First-principles data

Compound & Symmetry & System & Theory & Remark & ω_max(Γ) [cm⁻¹] & experimental value \\
\hline
Ir3Si2Al & No. 123 & - & r²SCAN & without LO-TO splitting & 446 & - \\
Cs2Al2As2S & No. 12 & external pressure of 8 GPa & PBEsol & without LO-TO splitting & 500 & - \\
HfNbCSi & No. 31 & - & PET-MAD-S 1.6 (machine-learned potential) & without LO-TO splitting & 654 & - \\
Mg-Zr-Ir-Al compound MgZrIrAl & No. 216 & - & PET-MAD-S 1.6 (machine-learned potential) & without LO-TO splitting & 330 & - \\
SrO (strontium oxide) & No. 194 & initially wurtzite & r²SCAN & without LO-TO splitting & 323 & SrO (Fm-3m): highest zone-centre phonon = 227 cm⁻¹ (infrared dielectric response) \\
magnesium platinum arsenide Mg2Pt3As & No. 166 & - & PBEsol & without LO-TO splitting & 286 & - \\
rubidium palladium selenide Rb2Pd3Se4 & No. 69 & using the Cs2Pd3Se4 cell parameters & r²SCAN & without LO-TO splitting & 241 & - \\
ordered MgBr0.5I1.5 & No. 6 & +1.5% [010] uniaxial strain & r2SCAN+D3(BJ) & without LO-TO splitting & 271 & - \\